First-principles data

We ran r²SCAN on the (130) surface plane of Mo3Ni2Si3 (molybdenum nickel silicide) [Cmcm, orthorhombic] (without spin polarization) and found that its surface energy σ is 1.73 J/m².

We ran r²SCAN+U on Mg2V2(PO4)2(OH)F [P-1, triclinic] and found that its formation energy per atom is -2.60 eV per atom.

When the (1-10) surface of Ca2MnNbO6 [P1] is calculated with r²SCAN, the surface energy σ is 1.18 J/m².

We ran r²SCAN on MgNpRuO6 (magnesium neptunium ruthenium oxide) [P-1, triclinic] and found that its density is 7.24 g/cm^3, its E_hull (compound itself excluded from the hull) is 13 meV/atom, its E_coh is 5.68 eV per atom and its electronic density of states at the Fermi level N(EF) is 0.11 per eV per atom.

We ran HSE on Si3PS [C2/m] and found that its theoretical lowest direct bandgap is 1.34 eV.

We ran HSE on MgSiO3 post-perovskite [Cmcm] and found that its theoretical lowest direct bandgap is 7.03 eV. Experimentally, MgSiO3 (enstatite, Pbca) has a band gap of 8.8 eV (300 K, normal-incidence specular reflectance).

When Hf2MoO7 (hafnium molybdenum oxide) [Cc, monoclinic] is calculated with r²SCAN+rVV10, the density is 8.11 g/cm^3, the E_hull (compound itself excluded from the hull) is 48 meV/atom and the E_coh is 7.04 eV per atom.

We ran RPBE against the same structure relaxed again on SiO2 [I-42d] (compare: structure) and found that its E − E_ref (RPBE, ref: lower-energy structure in the trial report) is 262 meV/atom.

We ran r²SCAN on NiIn4C2 (nickel indium carbide) [P-3, trigonal] and found that its net magnetic moment μ is 0.00 Bohr magnetons per atom.

When NiSi2 (nickel silicide) [Fm-3m, cubic] is calculated with r²SCAN, the average volume per atom is 13.0 Å³/atom. As measured, it has a volume of 13.17 Å³/atom (diffraction).

When MgCr2ZrTe5 (magnesium chromium zirconium telluride) [Cm, monoclinic] is calculated with r²SCAN+rVV10 (remark: the magnetic order is undecided), the net magnetic moment μ is 0.84 Bohr magnetons per atom.

When Mn9Ir4Pd7 [P4mm] is calculated with r²SCAN, the net magnetic moment μ is 0.21 Bohr magnetons per atom.

When the (210) surface of Nb3Ni [Pm-3n] (no spin) is calculated with r²SCAN, the electron work function is 3.99 eV.

When Sc2BeSi3 (scandium beryllium silicide) [Fmmm, orthorhombic] is calculated with r²SCAN, the net magnetic moment μ is 0.00 Bohr magnetons per atom.

We ran r²SCAN+rVV10 on TaNbGe2As6 [P2/m, monoclinic] and found that its net magnetic moment μ is 0.00 Bohr magnetons per atom.

We ran r²SCAN+rVV10 on Mn3Se2S [Cmcm, orthorhombic] and found that its formation energy per atom is -0.98 eV per atom.

When K2LiSb3O9 [P-3, trigonal] is calculated with an optimally tuned hybrid (PBE-based), the tuned fraction of short-range exact exchange is 27.6 % and the spread of the Wannier function used for tuning is 0.91 Å².

We ran r²SCAN+rVV10 on TlNi2Te3 (thallium nickel telluride) [P-3m1, trigonal] and found that its density is 8.19 g/cm^3, its E_hull (compound itself excluded from the hull) is -9 meV/atom, its E_coh is 3.54 eV per atom and its electronic density of states at the Fermi level N(EF) is 0.23 per eV per atom.

We ran r²SCAN on K6Sr2Ti3Ru4TeO24 [R-3m, rhombohedral] and found that its density is 5.11 g/cm^3, its E_hull (compound itself excluded from the hull) is 53 meV/atom and its E_coh is 5.01 eV per atom.

When Ba3IrO6 (barium iridium oxide) [P21/c, monoclinic] is calculated with r²SCAN, the average volume per atom is 16.8 Å³/atom.

When 1T-SiTe2 (without spin polarization) is calculated with r²SCAN+rVV10, the formation energy per atom is 0.04 eV per atom.

We ran r²SCAN+rVV10 on Ti2RuO7 (titanium ruthenium oxide) [P21/c, monoclinic] and found that its density is 4.88 g/cm^3, its E_hull (compound itself excluded from the hull) is 46 meV/atom, its E_coh is 6.01 eV per atom and its electronic density of states at the Fermi level N(EF) is 0.11 per eV per atom.

When In2CrTe6 (indium chromium telluride) [P-1, triclinic] is calculated with r²SCAN+rVV10, the maximum local moment m_max is 3.20 Bohr magnetons, the magnetization is 0.00 T and the E(lowest non-FM order) − E(FM) is -16 meV per magnetic atom.

When NiGaTe2 (nickel gallium telluride) [P3m1, trigonal] is calculated with r²SCAN+rVV10, the average volume per atom is 23.8 Å³/atom.

When K4NaBi11Fe12O38 [I-4m2, tetragonal] is calculated with r²SCAN+rVV10, the maximum local moment m_max is 3.74 Bohr magnetons, the magnetization is 0.00 T and the E(lowest non-FM order) − E(FM) is -221 meV per magnetic atom.

When the (010) surface of Cd6BeNiCr16S32 [Cm] is calculated with r²SCAN (remark: may be polar), the surface energy σ is 0.94 J/m².

When orthorhombic Bi2Se3 [Pnma, orthorhombic] is calculated with HSE, the theoretical lowest direct bandgap is 1.53 eV. In the lab, Bi2Se3 (R-3m) shows a band gap of 0.3 eV (298 K).

We ran HSE on MnAlZrO5 [Cmc21] and found that its average volume per atom is 11.7 Å³/atom.

We ran r²SCAN on intermetallic ScNb2Pd [F-43m, cubic] and found that its net magnetic moment μ is 0.00 Bohr magnetons per atom.

We ran r²SCAN on Ni2AlZr2N5 (nickel aluminum zirconium nitride) [P1, triclinic] and found that its density is 6.01 g/cm^3, its E_hull (compound itself excluded from the hull) is 140 meV/atom and its E_coh is 5.85 eV per atom.

When Ba4PtIr2O12 [C2/m] is calculated with r²SCAN, the theoretical bandgap energy is 0.74 eV.

We ran r²SCAN on Ca3O2 (calcium oxide) [P21/m, monoclinic] and found that its formation energy per atom is -2.53 eV per atom.